compound & symmetry & system & functional & remark & calculated VBM–CBM gap [eV] & experimental value \\
\hline
SiSe & P2_1/c, #14 & - & HSE06 & - & 1.03 & - \\
Y2Ge2O7 & P43212 & - & r2SCAN0 & - & 7.16 & - \\
KInBr4 & Pnna, #52 & - & HSE06+D3 & - & 4.15 & - \\
K8Bi2Te & Immm & - & HSE06 & - & 0.67 & - \\
BaSr3Ti4O12 & I4mm, #107 & - & r2SCANh & - & 3.11 & Ba0.25Sr0.75TiO3 (alloy, Pm-3m): band gap 3.4 eV (film, UV-vis spectrophotometry) \\
Dy3CrO6 & R-3, #148 & - & r2SCAN & 4f levels left out & 2.90 & - \\
orthorhombic perovskite BaPbO3 & - & - & HSEsol & - & 0.61 & - \\
spinel ZnIn2O4 & - & - & HSE06 & - & 3.00 & - \\
BaGe2 & Pnma & - & DD-RSH-CAM with spin-orbit coupling & - & 0.97 & band gap 1.0 eV (orthorhombic) \\
scheelite-type CaMoO4 & - & - & DD-RSH-CAM with spin-orbit coupling & - & 6.41 & band gap 4.5 eV (tetragonal scheelite, single crystal, optical absorption) \\
BiScO4 & Cmmm & - & HSE06 & - & 1.93 & - \\
Mg2InPN4 & Pc & - & HSE06+D3 & - & 3.79 & - \\
Ca3CdO4 & Cmmm & - & r2SCAN & - & 3.27 & - \\
Ba8PdAu4 & R-3m & - & r2SCAN & - & 0.00 & - \\
Mn4Fe3Al & Immm & - & r2SCAN & - & 0.00 & - \\
Lu2CdSe4 & Fd-3m & start: r²SCAN & GW (G0W0 from r2SCAN) & - & 2.04 & - \\